DFT results

Q: What does PET-OMat-S (machine-learned potential) give for SnSiGe2 (P3m1) (uniaxial ε_[1-100] = +4.5%, ε_⊥ = 0)?
A: The elastic strain energy is 15.70 meV atom⁻¹ and the longitudinal stress in uniaxial tension (+) or compression (−) is 4.212 GPa.

Q: What does PET-OMat-S (machine-learned potential) give for KRb2YI6 (R-3)?
A: The V/N is 51.1 Å3/atom.

Q: What does PBEsol give for CaPb4S5 (Immm)?
A: The compression modulus is 60 GPa.

Q: What does r2SCAN+D3(BJ) give for In4TeSeS2 (R3m)?
A: The wavenumber of the lowest-lying optical phonon at the Brillouin zone centre (negative if imaginary) is 17.89 1/cm.

Task: estimate the optB88-vdW result for PbMn2I6 (C2/m).
Answer: V/N 37.1 Å3/atom

Task: estimate the rVV10 result for YGaH6 (R-3m) (+1% biaxial strain parallel to (0001)).
Answer: electronic density of states near the Fermi level (within about 0.2 eV) 0.081 states/eV per atom, elastic strain energy 0.736 meV atom⁻¹ and mean biaxial stress (tension positive) 1.607 GPa

Task: estimate the PET-OMAD-S (machine-learned potential) result for Li6YLuBi4 (C2/m).
Answer: G_VRH 21.79 GPa, isotropic Young's modulus in the Voigt–Reuss–Hill (VRH) scheme 54.95 GPa, Poisson's ratio (Voigt–Reuss–Hill average) 0.261, aggregate compressional wave velocity V_P 3.055 km/s, transverse elastic wave velocity in the polycrystal 1.738 km/s and Debye temperature (elastic) 205.6 K

Q: What does LDA give for BaCa3Te4 (P4/mmm)?
A: The wavenumber of the lowest-lying optical phonon at the Brillouin zone centre (negative if imaginary) is 33.51 1/cm.

Task: estimate the PET-OMat-S+D3(BJ) (machine-learned potential) result for Al5AsSb4 (I-4).
Answer: formation energy from the elements -0.12 eV atom⁻¹

Task: estimate the r2SCAN result for Ba3InN3 (P6_3/m) (lattice fixed to that of Ba3GaN3).
Answer: theoretical band gap 0.54 eV

Q: What does r2SCAN+SOC give for SrPtGe3 (I4mm)?
A: The V/N is 20.6 Å3/atom.

Task: estimate the r2SCAN result for K3NaMoWO8 (P3m1) (uniaxial strain ∥ [11-20]: +0.5%) (remark: without LO-TO splitting).
Answer: highest optical phonon frequency at Γ 958 1/cm

Q: What does r2SCAN give for Ag2SnGeBr6 (R3) (remark: without LO-TO splitting)?
A: The highest optical phonon frequency at Γ is 205 1/cm.

Task: estimate the r2SCAN result for LuSc3In4 (I4/mmm).
Answer: calculated density 6.980 g/cc, mean nearest-neighbor separation 3.149 Å, lattice parameter a 6.543 Å, c-axis length 8.549 Å, mean interatomic distance between scandium and its 12 nearest neighbouring atoms 3.190 Å and mean interatomic distance between lutetium and its 12 nearest neighbouring atoms 3.190 Å

Q: What does PBEsol give for Y3TiN4 (Cmmm)?
A: The wavenumber of the lowest-lying optical phonon at the Brillouin zone centre (negative if imaginary) is 82.91 1/cm.

Q: What does HSE06 give for scheelite LaNbO4?
A: The theoretical band gap is 5.88 eV.
Experimentally, LaNbO4 (monoclinic fergusonite, C2/c) has a band gap of 4.35 eV (powder, UV-vis diffuse reflectance).